First-principles data

Calculations on NbTa3N4 (space group C2) (+3.38% shear strain between [010] and [100]) with GW (G₀W₀@PBE) yield a calculated bandgap energy of 0.69 eV.
With LDA, we obtain for AlInN2 (space group P3m1) a calculated bandgap energy of 1.14 eV. Measurements on Al0.5In0.5N (alloy, wurtzite, P63mc) find an optical gap of 2.56 eV (film, sputtered on sapphire, degenerate n-type 10^20-10^21 cm-3, Burstein-Moss shifted).
Calculations on Ni3Pt3Mn2 (space group P4mm) (+3% uniaxial strain along [100]) with PBEsol yield a total magnetic moment per atom of 1.14 μB/atom.
With LDA, we obtain for VGaO2Se2 (space group P-6m2) (on the lattice of InVO2Se2) a total magnetic moment per atom of 0.00 μB/atom.
Calculations on MoV2HfN4 (space group P2/m) with SevenNet-l3i5 (machine-learned potential) yield an incompressibility of 258 GPa.
With PET-OMAD-S (machine-learned potential), we obtain for Ge5SiN8 (space group I-4) a C44 of 150.8 GPa, a Voigt-Reuss-Hill Poisson ratio ν_VRH of 0.281, a calculated Vickers hardness (empirical relation) of 15.42 GPa, a polycrystalline longitudinal sound velocity of 7.859 km s⁻¹, an aggregate shear-wave velocity VS of 4.337 km s⁻¹ and a Debye temperature derived from elastic moduli of 647.0 K.
With PBE+D3(BJ), we obtain for In4Se3S (space group P-3m1) (P-3m1 order with 0% unlike pairs) a volume of 28.4 Å^3/atom.
Calculations on Ga3NPAs (space group Cm) with PBEsol yield a ΔEf of -0.20 eV per atom.
Calculations on MoWTe4 (space group P-6m2) (+3% biaxial strain in the (0001) plane) with SCAN yield a me* of 0.70 mₑ.
Calculations on GaInSb2 (space group P3m1) with SevenNet-l3i5 (machine-learned potential) (remark: without LO-TO splitting) yield a top zone-centre optical mode of 175 1/cm.
Calculations on CdSiO3 (space group C2/m) with PBE+D3(BJ) yield a calculated Eg (direct) of 2.201 eV. Experiment gives CdSiO3 (P21/c) a band gap of 5.1 eV (powder, 10 K, synchrotron UV-VUV luminescence excitation edge).
With PBE, we obtain for wurtzite GaAs (space group P63mc) (+1% biaxial strain in the (10-10) plane) a volume of 24.3 Å^3/atom. As measured, unstrained GaAs (F-43m) has a volume of 22.59 Å³/atom (diffraction).